Computed values

Formula	Symmetry	Case	Method	Remark	Result	experimental value
Be$_{12}$Co	I4/mmm	ε$_{biax}$ = -0.5% in the (001) plane	PET-OMat-S (machine-learned potential)	-	atomic volume 8.0 A^3/atom	-
VPtNi	C2/c	-	SevenNet-0 (machine-learned potential)	without LO-TO splitting	maximum zone-center phonon frequency (no LO-TO splitting) 245 cm⁻¹	-
HfGe$_2$NbO$_8$	C222	uniaxial strain ∥ [010]: -2.4%	PBE	-	maximum first-shell bond length around oxygen 2.116 Å; avg. transverse strain ε$_T$ 0.661 %	-
BiMnO$_3$ (bismuth manganite)	P4mm	6 GPa	LDA	-	N(E) within ~0.2 eV of E$_F$ 0.270 states/eV per atom; spin polarization near the Fermi level -13.41 %; max. atomic spin moment m$_s$ 3.520 Bohr magnetons	BiMnO3 (monoclinic perovskite, C2) at ambient pressure: ordered moment = 3.2 μB (for Mn, 20 K, neutron powder diffraction)
InAl3Sb4	Amm2	+2% uniaxial strain along [001], other dimensions held	HSE06@PBE	-	calculated smallest valence-to-conduction band gap at the same k-point 1.166 eV	-
CsCuI3	P63/mmc	-	PBEsol	-	calculated band gap 0.00 eV	-
Al$_4$TeSe$_2$S	P3m1	at the lattice parameters of Ga$_4$TeSe$_2$S	HSE06@PBE	-	calculated band gap 1.36 eV	-
Ti$_2$Si$_3$C$_5$	P3m1	uniaxial strain ∥ [0001]: -0.5%	HSE06	doubtful: it includes the strain energy of another functional's geometry	strain-induced change in total energy 0.155 meV atom⁻¹	-
VSiC$_2$	P-4m2	-	PET-OMat-S (machine-learned potential)	-	atomic volume 11.2 A^3/atom	-
zinc-blende CdTe	F-43m	-	PBE	without LO-TO splitting	maximum zone-center phonon frequency (no LO-TO splitting) 130 cm⁻¹	highest zone-centre phonon = 141 cm⁻¹ (Raman scattering)
Ga$_2$NAs	P3m1	-	PBEsol	-	atomic volume 17.0 A^3/atom	-
demicheleite-(Cl) (BiSCl)	Pnma	+4.5% uniaxial strain along [001], other dimensions held	PBE+D3(BJ)	-	average nearest-neighbor distance ⟨d$_{NN}$⟩ 2.729 Å; shortest S nearest-neighbour distance 2.633 Å; maximum first-shell bond length around sulfur 2.724 Å	-